Computed values

[Stillinger-Weber (force field)] orthorhombic HgZn3Se2Te2 (space group Amm2, no. 38): mean atomic volume = 26.8 Å³ per atom
[rVV10] triclinic C10H8Br2Cl2As2Pt (space group P-1, no. 2): mean atomic volume = 13.9 Å³ per atom
[DFT (r2SCAN)] La2ScAg (space group I4/mmm): mean atomic volume = 28.5 Å³ per atom
[DFT (PBEsol)] TiNiCu4Al2 (space group Pmmm), -2% biaxial strain in the (010) plane: mean atomic volume = 12.4 Å³ per atom
[SG4] rhombohedral Ga2Mo5C3 (space group R-3m, no. 166): mean atomic volume = 12.5 Å³ per atom
[CHGNet 0.3.0 (machine-learned potential)] fergusonite NbYO4 (space group C2/c, no. 15), -0.75% biaxial strain in the (010) plane: mean atomic volume = 12.7 Å³ per atom; vs experiment: unstrained NbYO4 (C2/c): volume 12.36 Å³/atom (diffraction)
[PET-MAD-S 1.6 (machine-learned potential)] triclinic ZnMgSe2 (space group P1, no. 1): mean atomic volume = 24.5 Å³ per atom
[DFT (PBEsol)] hexagonal TiCsI3 (space group P63/mmc, no. 194): mean atomic volume = 36.6 Å³ per atom
[DFT (PBEsol)] Sr5Te4Se (space group C2/m): mean atomic volume = 34.9 Å³ per atom
[r2SCAN+D3(BJ)] AgCN (space group R3m) (remark: doubtful: it relaxed to a cell whose proportions differ from the given one's by over 8%): mean atomic volume = 16.9 Å³ per atom
[PET-OMAD-S (machine-learned potential)] trigonal IrRu3 (space group P3m1, no. 156), -1.2% biaxial strain in the (0001) plane: mean atomic volume = 13.3 Å³ per atom
[DFT (PBEsol)] monoclinic VNbTa2C3 (space group Cm, no. 8): mean atomic volume = 11.7 Å³ per atom
[SevenNet-0 (machine-learned potential)] Ag2HgSnSe4 (space group Pmn21): mean atomic volume = 29.2 Å³ per atom; vs experiment: volume 27.13 Å³/atom (diffraction)
[PET-OMAD-S (machine-learned potential)] Ba4SnGe3O12 (space group P1), -1% biaxial strain in the (001) plane: mean atomic volume = 17.0 Å³ per atom
[DFT (PBEsol)] tetragonal NbTiPbBaO6 (space group I4/mmm, no. 139): mean atomic volume = 12.8 Å³ per atom
[DFT (PBEsol)] orthorhombic NiPtCo5Fe5 (space group Imm2, no. 44), -0.5% biaxial strain in the (001) plane: mean atomic volume = 11.3 Å³ per atom